First-principles data

At the r²SCAN+D3(BJ) level, orthorhombic CrIrTe (space group Cmcm, #63) shows an atomic volume of 20 A^3/atom.
According to PET-OMat-S (machine-learned potential), rhombohedral ordered In₀.₄Ga₀.₂Al₀.₄Sb (space group R3m, #160) (under an applied pressure of 1 GPa) has an atomic volume of 32 A^3/atom.
Experiment gives unstrained AgF2 (Pbca) a volume of 13.80 Å³/atom (diffraction). According to PET-OMat-S (machine-learned potential), AgF2 (space group P21/c) (+1% biaxial strain in the (001) plane) has an atomic volume of 16 A^3/atom.
According to PBEsol, Ba2SrV2O8 (space group R-3m) has an atomic volume of 15 A^3/atom.
At the HISS level, Zr2N (space group P42/mnm) shows an atomic volume of 16 A^3/atom.
According to MACE-MPA-0 (machine-learned potential), rhombohedral LiSc₂NbO₆ (space group R3, #146) (+1.5% isotropic strain within the (0001) plane) has an atomic volume of 12 A^3/atom.
At the r2SCAN level, orthorhombic Hf₅Sc₃In (space group Fmm2, #42) shows an atomic volume of 23 A^3/atom.
According to r²SCAN+rVV10+SOC, tetragonal Ti₃Si₄ (space group I4/mmm, #139) has an atomic volume of 15 A^3/atom.
According to SCAN+rVV10, NbMoS3Se (space group P3m1) has an atomic volume of 19 A^3/atom.
According to HSE06, monoclinic ordered LiGaSe₀.₅Te₁.₅ (space group C2, #5) has an atomic volume of 28 A^3/atom.
At the rVV10 level, trigonal InGa₂TeSe₂ (space group P3m1, #156) (+2.4% isotropic strain within the (0001) plane) shows an atomic volume of 30 A^3/atom.
According to SG4, tetragonal ordered Mg₀.₅Zn₀.₅Te (space group I4̄2d, #122) (+1% isotropic strain within the (110) plane) has an atomic volume of 31 A^3/atom.